Simulation summary

## Se2TlY (No. 194)
DD-PBE0 results
theoretical lowest direct band-gap energy E_dir: 2.858 eV

## ordered Mg0.8Cd0.2S (No. 160)
HSE06 results
theoretical lowest direct band-gap energy E_dir: 3.349 eV

## Ba3O7Sr4 (No. 71), -1.2% uniaxial strain along [001]
PBEsol0+SOC results
theoretical lowest direct band-gap energy E_dir: 4.424 eV

## In4Se3S (R3m), +0.5% uniaxial strain along [11-20]
HSE06+D3(BJ) results
theoretical lowest direct band-gap energy E_dir: 1.212 eV
ΔE vs. the undeformed cell: 0.135 meV/atom
σ (uniaxial, tension positive): 0.313 GPa

## ordered In0.8Ga0.2P0.8As0.2 (No. 119), at 0.5 GPa
mTASK results
theoretical lowest direct band-gap energy E_dir: 1.671 eV

## Al2MnV (No. 216)
HSE06 results
theoretical lowest direct band-gap energy E_dir: 0.670 eV

## zinc orthotitanate (No. 74)
LDA results
theoretical lowest direct band-gap energy E_dir: 1.791 eV
experimental value: Zn2TiO4 (cubic inverse spinel, Fd-3m): optical gap 3.44 eV (direct Tauc plot, phase assigned within multiphase powder, diffuse reflectance Tauc plot)

## ordered Cd0.25Hg0.5Zn0.25S (No. 156)
r2SCAN results
theoretical lowest direct band-gap energy E_dir: 0.573 eV

## helium (No. 223)
HSE06+D3 results
theoretical lowest direct band-gap energy E_dir: 17.78 eV

## BaS3Si (No. 12)
HSE06 results
theoretical lowest direct band-gap energy E_dir: 4.144 eV
directional harmonic mean hole mass ⟨1/mh*⟩⁻¹: 1.445 m_e

## Al2Cs2P2S (No. 12), +2% biaxial strain in the (001) plane
PBEsol results
theoretical lowest direct band-gap energy E_dir: 1.926 eV

## calcium disulfide (No. 15)
HSE06 results
theoretical lowest direct band-gap energy E_dir: 2.322 eV
shear modulus (VRH average): 24.81 GPa
Young's modulus (Voigt–Reuss–Hill average): 63.53 GPa
Poisson's ratio (Hill): 0.281
polycrystalline longitudinal sound velocity: 5.622 km s⁻¹
aggregate shear-wave velocity VS: 3.105 km s⁻¹

## ordered MgS0.5Te0.5 (No. 156)
HSE06 results
theoretical lowest direct band-gap energy E_dir: 2.369 eV

## α-lithium oxide, +2.25% shear strain between [001] and [110]
DSH results
theoretical lowest direct band-gap energy E_dir: 9.313 eV

## At2Br3Cl3Cs3I (No. 8)
HSE06 results
theoretical lowest direct band-gap energy E_dir: 2.980 eV

## zinc tungstate (No. 88)
TASK results
theoretical lowest direct band-gap energy E_dir: 3.429 eV

## NaCaLuH6 (P-6), at 5 GPa
HSE06 results
theoretical lowest direct band-gap energy E_dir: 4.811 eV

## Ga2O6Sr3 (No. 139)
HSE06 results
theoretical lowest direct band-gap energy E_dir: 3.569 eV

## B2Ba2CdO6 (No. 12)
evGW0@r²SCAN results
theoretical lowest direct band-gap energy E_dir: 5.589 eV

## Ca3N2 (R-3c)
MS1 results
theoretical lowest direct band-gap energy E_dir: 1.133 eV
experimental value: Ca3N2 (α, anti-bixbyite, Ia-3): band gap 1.55 eV

## yttrium niobate (No. 141), +1.5% shear strain between [100] and [001]
B1WC results
theoretical lowest direct band-gap energy E_dir: 5.542 eV
experimental value: unstrained YNbO4 (C2/c): optical gap 4.4 eV (luminescence excitation spectrum)

## BeCdP4Si2 (No. 82)
M08-SO results
theoretical lowest direct band-gap energy E_dir: 3.996 eV

## BLaN2 (No. 166), -1.5% biaxial strain in the (10-10) plane
M08-HX results
theoretical lowest direct band-gap energy E_dir: 6.582 eV

## 3C-aluminum nitride
HSE06 results
theoretical lowest direct band-gap energy E_dir: 5.568 eV
experimental value: AlN (F-43m): smallest direct gap 5.93 eV (film, spectroscopic ellipsometry)

## CuPSSi (No. 160)
HSE06 results
theoretical lowest direct band-gap energy E_dir: 1.775 eV

## BaSiTe3 (C2/m)
MGGAC results
theoretical lowest direct band-gap energy E_dir: 1.706 eV

## Ag2Se4SiSr (No. 121)
TASK results
theoretical lowest direct band-gap energy E_dir: 1.966 eV

## ordered In0.75Ga0.25Te0.25S0.75 (No. 6)
revM06 results
theoretical lowest direct band-gap energy E_dir: 3.429 eV

## B1 lead sulfide, +1% uniaxial strain along [110]
r²SCAN+SOC results
theoretical lowest direct band-gap energy E_dir: 0.298 eV
experimental value: unstrained PbS (rocksalt, Fm-3m): smallest direct gap 0.41 eV (300 K)

## beryllium telluride (No. 129)
r²SCAN+rVV10 results
theoretical lowest direct band-gap energy E_dir: 2.192 eV
experimental value: BeTe (zinc blende, F-43m): smallest direct gap 4.1 eV (300 K, optical reflection)

## Al2GaN3 (No. 186)
M06-SX results
theoretical lowest direct band-gap energy E_dir: 5.003 eV
experimental value: Al2GaN3 (alloy, P63mc): band gap 4.87 eV (film, optical transmittance and reflectance)

## rutile germanium dioxide (No. 136), +2% uniaxial strain along [110]
B3LYP results
theoretical lowest direct band-gap energy E_dir: 3.841 eV
experimental value: unstrained GeO2 (rutile, P42/mnm): band gap 4.68 eV (10 K, optical absorption)